double perovskite NaK2GaF6: theory against experiment

Lattice constant a: calculated: r2SCAN 8.215 Å | experiment: 8.246 Å (elpasolite, X-ray diffraction); 8.253 Å (295 K, powder XRD)
Bulk modulus: calculated: r2SCAN 52.7 GPa | experiment: 51.3 GPa